C4H18CaCl2O8 (C2/c): calculated and measured properties

### Volume
| source | value | notes |
|---|---|---|
| r2SCAN+rVV10 | 9.01 Å³/atom | calculated |
| expt. | 9.49 Å³/atom | 293 K, diffraction |